AuAg (space group #59) by r2SCAN meta-GGA -> electronic density of states near the Fermi level (within about 0.2 eV) 0.268 states/eV per atom, mean carrier speed at the Fermi energy 12.03 10⁵ m/s
TaC (space group #186), initial structure: P63mc, variant 1 by PET-OMAD-S (machine-learned potential) -> E_form -0.06 eV/atom [observed: TaC (Fm-3m): formation enthalpy -143.6 kJ/mol (298 K)]
cubic perovskite CsCdCl3 by PET-OMAD-S (machine-learned potential) -> aggregate compressional wave velocity VP 3.645 km s⁻¹, S-wave velocity of the polycrystalline material 1.984 km s⁻¹, θD from elastic constants 216.5 K
Mg2Mn3AlS8 (space group #166), at the lattice parameters of Mg2Mn3AlSe8 by DFT (PBEsol) -> electronic density of states near the Fermi level (within about 0.4 eV) 0.374 states/eV per atom, spin polarization around the Fermi energy 94.48 %, largest on-site spin moment 3.831 Bohr magnetons
SiGe (space group P63/mmc) by DFT (PBEsol) -> B0 81 GPa
Ga4AlPAs4 (space group #160) by GFN1-xTB (tight binding) -> second-order elastic constant C44 27.32 GPa, ν (Hill average) 0.277, empirically estimated Vickers hardness 4.674 GPa, aggregate compressional wave velocity VP 4.695 km s⁻¹, S-wave velocity of the polycrystalline material 2.607 km s⁻¹, θD from elastic constants 303.1 K
Tl2CrF5 (space group #63) by PBE+U -> net magnetization 0.00 μ_B/atom
Cu2GaAlSe4 (space group #82), under uniaxial strain of -0.5% in the [001] direction by DFT (PBE) -> unit cell dimension a 5.675 angstrom, c-axis length 11.16 angstrom, density 4.987 g/cc, average nearest-neighbor distance 2.438 angstrom, shortest Se–X distance (X in the first shell) 2.433 angstrom, d_max from Se to its first coordination shell 2.467 angstrom
Y2InSn5 (space group #139) by DFT (PBE) -> second-order elastic constant C33 74.54 GPa, second-order elastic constant C44 29.89 GPa, ν (Hill average) 0.349, aggregate compressional wave velocity VP 3.434 km s⁻¹, S-wave velocity of the polycrystalline material 1.654 km s⁻¹, θD from elastic constants 186.5 K
Hf2ZrTiO8 (space group #25), under 10 GPa by HSE06 hybrid DFT -> calculated electronic band gap 3.90 eV
K3AgCr2O8 (space group P-3m1), on the lattice of K3NaCr2O8 by DFT (PBE) -> average nearest-neighbor distance 1.941 angstrom, Ag-site bond length averaged over the 6 nearest neighbours 2.413 angstrom
LaScO3 (space group #156) by WC -> electron band mass 1.03 m_0
VMn2Tl (space group #225) by MACE-MPA-0 (machine-learned potential) -> B0 107 GPa
3C-SiC, under uniaxial strain of +0.75% in the [110] direction by PET-MAD-S 1.6+D3(BJ) (machine-learned potential) -> energy relative to the unstrained structure 0.708 meV atom⁻¹, applied uniaxial stress (σ > 0 for tension) 3.049 GPa
LaLuAl2O6 (space group P4/mmm), at 2.5 GPa by r2SCAN meta-GGA -> atomic volume 10.2 Å³ per atom
TiSnS4 (space group #10) by vdW-DF -> atomic volume 23.7 Å³ per atom
Cd2ZnS2Se (space group #44), under uniaxial strain of -2.4% in the [010] direction by PET-MAD-S 1.6+D3(BJ) (machine-learned potential) -> energy relative to the unstrained structure 2.406 meV atom⁻¹, applied uniaxial stress (σ > 0 for tension) -1.361 GPa
Mg3MnO4 (space group #12), under uniaxial strain of +1.5% in the [001] direction by HSE06 hybrid DFT -> calculated electronic band gap 3.91 eV
W2Mo2Se3Te5 (space group #6), +0.75% isotropic strain within the (001) plane by r2SCAN+D3(BJ) -> d_max from Mo to its first coordination shell 2.880 angstrom, strain perpendicular to the (001) plane -0.659 %
Hf3IrSi4 (space group #6), at the lattice parameters of Ti3IrSi4 by r2SCAN+rVV10 -> electronic density of states near the Fermi level (within about 0.2 eV) 0.330 states/eV per atom
WMoS2Te2 (space group P-6m2), +1% uniaxial strain along [0001], other dimensions held by PBE+D3(BJ) -> energy relative to the unstrained structure 0.340 meV atom⁻¹, applied uniaxial stress (σ > 0 for tension) 0.653 GPa
CaV2O6 (space group #12) by BLYP (remark: doubtful) -> electron band mass 5.19 m_0
BaCdSb2 (space group #139), -4.5% isotropic strain within the (001) plane by RPBE -> atomic volume 32.4 Å³ per atom
GaAl11 (space group Amm2) by DFT (PBEsol) -> d_max from Al to its first coordination shell 2.869 angstrom
KScZr2O6 (space group #123) by MACE-MPA-0 (machine-learned potential) (remark: without LO-TO splitting) -> highest optical phonon frequency at Γ 827 1/cm
2H-WSe2 by optB88-vdW -> lowest zone-center optical phonon frequency (negative if imaginary) 22.74 1/cm
PbHfO3 (space group #160) by HSE06@PBE -> calculated electronic band gap 4.10 eV [observed: PbHfO3 (perovskite, Pbam): band gap 3.4 eV (optical measurement)]
ordered W0.5Mo0.5Te2 (space group #6), +1% isotropic strain within the (001) plane by PBE+D3(BJ) -> d_max from Te to its first coordination shell 2.830 angstrom, strain perpendicular to the (001) plane -1.062 %
ordered Sb0.5P1.5Al (space group #156) by LDA (VWN) -> electronic density of states near the Fermi level (within about 0.2 eV) 0.294 states/eV per atom
InGa5N6 (space group #8), -1.5% isotropic strain within the (001) plane by DFT (PBEsol) -> atomic volume 11.8 Å³ per atom
YSc2In3N6 (space group #12), +1.5% isotropic strain within the (010) plane by DFT (PBEsol) (remark: doubtful) -> electron band mass 0.21 m_0
Mo2RhPt (space group #25) by DFT-LDA (remark: doubtful) -> mean carrier speed at the Fermi energy 4.224 10⁵ m/s